DFT results

La2SbF2Cl (space group P4mm, No. 99), cell parameters taken from La2AsF2Cl by PET-MAD-S 1.6 (machine-learned potential) -> bulk elastic modulus 96 GPa
ordered In0.4Ga0.6N (space group R3m, No. 160) by SevenNet-l3i5+D3(BJ) (machine-learned potential) -> bulk elastic modulus 154 GPa
ordered Sn0.5Ge0.5S (space group P4/mmm, No. 123) by DFT (LDA) -> bulk elastic modulus 69 GPa
Zr2N2O (space group I4/mmm, No. 139) by DFT-PBE -> bulk elastic modulus 148 GPa
InGaAsN (space group I2_12_12_1, No. 24) by SevenNet-l3i5 (machine-learned potential) -> bulk elastic modulus 72 GPa
antifluorite Mg2Sn (space group Fm-3m) by DFT-r2SCAN -> bulk elastic modulus 46 GPa [expt.: bulk modulus 41.3 GPa (single crystal, from measured single-crystal elastic constants)]
WMoRuB2 (space group Cmmm) by SevenNet-l3i5 (machine-learned potential) -> bulk elastic modulus 341 GPa
BiSbSe3 (space group R3m, No. 160) by DFT (LDA) -> bulk elastic modulus 47 GPa